Within WC, Hf4SiN3 (P63/mmc, hexagonal) is found to have a DOS within ~0.4 eV of E_F of 0.367 states/eV per atom.
W substituting for Ti (site 2 of 2) in Ti3SnC (C2/m) (1 in 18) was studied in r²SCAN+SOC (remark: doubtful: it includes the strain energy of another functional's geometry), where its energy of substitution equals 1.8 eV.
The (010) surface plane of W2MoVO8 (Cmm2, orthorhombic) (3.4-Å-thick slab) was studied in DFT-PBEsol, where its DOS within ~0.2 eV of E_F equals 0.487 states/eV per atom, its spin polarisation of the electronic states near the Fermi level equals 33.28 % and its maximum atom-resolved spin moment equals 1.466 μB.
Within OFR2, SnGe2Si4C3 (Cm, monoclinic) (remark: doubtful: it includes the strain energy of another functional's geometry) is found to have a ΔH_mix relative to Sn3Si4C3 (Cm) and Ge3Si4C3 (Cm) of 6.861 meV/atom.
Within PET-OMat-S (machine-learned potential), the point defect V_Br⁰ in K2AuBr4 (P4/mmm, tetragonal) (28-atom simulation cell, with respect to the elemental phases) is found to have a defect formation enthalpy ΔH_f of 0.9 eV.
The point defect V_Al⁰ in CrAl (P4/nmm, tetragonal) (periodic cell with 32 atoms) was studied in PBEsol+DMFT, where its highest long-lived on-site d-electron moment in the paramagnetic (PM) phase equals 0.358 μB and its largest instantaneous d-shell moment m_inst equals 2.021 μB.
VCoPtPd (I-4m2, tetragonal) was studied in DFT-r2SCAN (remark: doubtful), where its unit-cell edge length a equals 3.803 angstrom and its cell parameter along the c axis equals 7.592 angstrom.
The point defect K_Na⁰ in ordered K0.5Na0.5MgP (P4mm, tetragonal) (periodic cell with 24 atoms) was studied in DFT-r2SCAN, where its average outward movement of the atoms coordinating the defect site equals 0.016 angstrom and its max. displacement of host atoms equals 0.052 angstrom.
Within DFT-PBEsol, a (111) film of YbPb3 (about 8 Å thick, with In for the outermost Pb) is found to have a work function of 3.7 eV.
Within DFT-r2SCAN, zirconium dodecaboride (Fm-3m, cubic) is found to have a volume of 8 Å³ per atom. Experiment gives it a volume of 7.82 Å³/atom (293 K, diffraction).
Within DFT-r2SCAN, the (11-20) surface plane of Pt2PdNi4 (R3m, rhombohedral) (4.0-Å-thick slab) is found to have a net magnetic moment μ of 0.8 μ_B/atom.
Within PBEsol+DMFT, the (010) surface plane of CrNiP (Pnma, orthorhombic) (7.0-Å-thick slab) (remark: not the ground state) is found to have a highest long-lived on-site d-electron moment in the paramagnetic (PM) phase of 3.796 μB and a largest instantaneous d-shell moment m_inst of 3.970 μB.
The (010) surface plane of TiMn2Pt3 (Cmmm, orthorhombic) (5.9-Å-thick slab) was studied in r²SCAN+SOC (remark: not the ground state; doubtful), where its DOS within ~0.2 eV of E_F equals 0.656 states/eV per atom, its maximum atom-resolved spin moment equals 4.293 μB and its maximum magnitude of the site-projected orbital moment equals 0.035 μB.
The (11-20) surface plane of RuAgCu2 (P3m1, trigonal) (8.0-Å-thick slab) was studied in DFT-r2SCAN, where its net magnetic moment μ equals 0.2 μ_B/atom.
Ta3Ni2 (I4/mmm, tetragonal) was studied in r²SCAN+rVV10, where its volume equals 15 Å³ per atom.
Within DFT-r2SCAN, Ta3W2Mo (P4/mmm, tetragonal) is found to have a unit-cell edge length a of 3.226 angstrom, a cell parameter along the c axis of 9.683 angstrom, a mass per unit volume of 16.58 g cm⁻³, a mean nearest-neighbor separation of 2.792 angstrom and a minimum distance between any two atoms of 2.788 angstrom.
The (0001) surface plane of MgCoO3 (R-3, rhombohedral) (9.0-Å-thick slab) was studied in DFT-r2SCAN, where its net magnetic moment μ equals 0.2 μ_B/atom.
Within DFT-PBEsol, Nb3SnC (Cmcm, orthorhombic) is found to have a volume of 16 Å³ per atom.
A 2D sheet of AsSeCl (P3m1, trigonal) (1 layer thick) was studied in mTASK (remark: doubtful), where its electron affinity equals 3.3 eV.
The (001) surface plane of BaSnS3 (Pnma, orthorhombic) (7.3-Å-thick slab) was studied in DFT-HSE06, where its surface energy per unit area equals 0.6 J/m².
Within DFT-r2SCAN, the (010) surface plane of SrAg2InGa (Imm2, orthorhombic) (4.5-Å-thick slab) is found to have a mean nearest-neighbor separation of 2.779 angstrom, a slab thickness d between the centres of the outermost atoms of 2.813 angstrom and a minimum distance between any two atoms of 2.593 angstrom.
Within DFT-r2SCAN, the (110) surface of Y4CuIn (P21/m) (8.3 Å film) is found to have a mean nearest-neighbor separation of 2.883 angstrom, a slab thickness d between the centres of the outermost atoms of 7.085 angstrom and a minimum distance between any two atoms of 2.677 angstrom.
Pb substituting for Ge in Mg3PtAl3Ge2 (P-62m) (1 in 6) was studied in DFT (LDA), where its DOS within ~0.4 eV of E_F equals 0.225 states/eV per atom.
Within DFT-PBEsol, a (10-10) film of La2PdAl6 (about 10 Å thick (on the ordered crystal's own axes)) is found to have a DOS within ~0.2 eV of E_F of 0.504 states/eV per atom.